{"compound": "Sr2NbTiO6", "space_group": "P4/mmm", "system": "+1.5% shear strain between [110] and [001]", "method": "optB88-vdW", "density of states within about 0.2 eV of the Fermi level [states/eV per atom]": 0.201, "energy relative to the unstrained cell [meV/atom]": 0.820, "shear stress [GPa]": 1.356}
{"compound": "SrRuO3", "space_group": "I4/mcm", "system": "+1% biaxial strain in the (110) plane", "method": "r2SCAN", "density of states within about 0.2 eV of the Fermi level [states/eV per atom]": 0.268, "spin polarisation near the Fermi level [%]": -81.54, "largest spin moment on one atom [μB]": 1.446, "energy relative to the unstrained cell [meV/atom]": 2.785, "mean in-plane stress, positive in tension [GPa]": 3.751, "measured": "unstrained SrRuO3 (Pnma): ordered moment 1.4 μB (for Ru, neutron powder diffraction)"}
{"compound": "rhenium diboride", "space_group": "Pmmn", "method": "PBE", "density of states within about 0.2 eV of the Fermi level [states/eV per atom]": 0.287}
{"compound": "AgCuO4", "space_group": "Amm2", "system": "at 7.5 GPa", "method": "PBE", "density of states within about 0.2 eV of the Fermi level [states/eV per atom]": 0.696}